DFT results

When cubic zirconium mononitride is calculated with PBE, the unit-cell parameter a is 4.600 angstrom, the D_calc is 7.179 g/cm³, the mean NN distance is 2.300 angstrom and the smallest interatomic separation is 2.300 angstrom. In the lab, it shows a = 4.577 Å (fcc) and a density of 7.349 g/cm³ (NaCl type, X-ray density).

We ran mBJ on the C_N defect (site 1 of 2) in monoclinic Ti2N2O (Cc, No. 9) (25% C substitution) and found that its cell spin magnetic moment is 1 μ_B and its largest local spin magnetic moment μ_spin is 0.349 μ_B.

When stranskiite (CuZn2As2O8) is calculated with r²SCAN, the volume is 12.0 A^3/atom. When it is measured, the volume is 12.04 Å³/atom (diffraction).

We ran PET-OMAD-S (machine-learned potential) on rhombohedral Ag3NbTeS3 (R3m, No. 160) and found that its K_0 is 27 GPa.